r²SCAN gives ZrPb8S (P3m1) a volume of 28.8 Å³/atom.
r²SCAN gives KTl2ScF6 (I4/m) a volume of 18.0 Å³/atom.
r2SCAN+U predicts that CsKV2F6 (P63/mmc) has a volume of 15.9 Å³/atom.
r2SCAN+U predicts that Ca2CuUO6 (P2/m, monoclinic) has a volume of 12.3 Å³/atom.
r2SCAN+U gives vanadium monoxide (P4_2/mmc, tetragonal) a volume of 12.1 Å³/atom. When VO (Fm-3m) is measured, the volume is 8.57 Å³/atom (diffraction).
GGA-PBE predicts that tetragonal thallium indium ditelluride (I4/mcm, tetragonal) has a volume of 34.7 Å³/atom. When it is measured, the volume is 32.28 Å³/atom (diffraction).
r2SCAN+U gives CsNa2MnO4 (I-42m) a volume of 16.5 Å³/atom.
r²SCAN predicts that Cu6ZrWS8 (F-43m) has a volume of 20.8 Å³/atom.
r2SCAN+U predicts that Li4V3O8 (P4_332, cubic) has a volume of 9.3 Å³/atom.
r²SCAN predicts that BaZnSb2 (I4/mmm, tetragonal) has a volume of 30.3 Å³/atom.
r2SCAN+U gives β-BFO (Pnma, orthorhombic) a volume of 12.0 Å³/atom. In experiments on BiFeO3 (R3c), the volume is 12.40 Å³/atom (10 K, diffraction).
HSE predicts that Rb2TlAlF6 (Fm-3m) has a volume of 18.0 Å³/atom.
GGA-PBEsol predicts that ZrV4As2 (P4_2/mnm, tetragonal) has a volume of 15.0 Å³/atom.
r2SCAN+U+rVV10 gives Mn4NCl5 (I-4, tetragonal) a volume of 24.1 Å³/atom.
r2SCAN+U gives SrLaCr2O6 (P1, triclinic) a volume of 11.4 Å³/atom.
r2SCAN+rVV10 predicts that MnTi3S6 (R-3) has a volume of 17.9 Å³/atom.
r²SCAN gives Co4Be11Si3 (P3m1, trigonal) a volume of 8.5 Å³/atom.
rev-vdW-DF2 predicts that PdICl (P2_1/c, monoclinic) has a volume of 27.3 Å³/atom.
r2SCAN+rVV10 predicts that K2Zr(PO4)2 (P-3m1, trigonal) has a volume of 16.7 Å³/atom.
r²SCAN gives Li5CuS3 (I-4m2, tetragonal) a volume of 14.9 Å³/atom.
HSE predicts that Li2YScSe4 (R-3m) has a volume of 21.7 Å³/atom.
GGA-PBE gives Sc3Te (Pm-3n, cubic) a volume of 23.2 Å³/atom.
r²SCAN gives Sr2Pt2InH2 (C2/c, monoclinic) (spin polarisation off) a volume of 19.1 Å³/atom.
r²SCAN predicts that Cu2O(PO4) (C2/m, monoclinic) has a volume of 11.5 Å³/atom.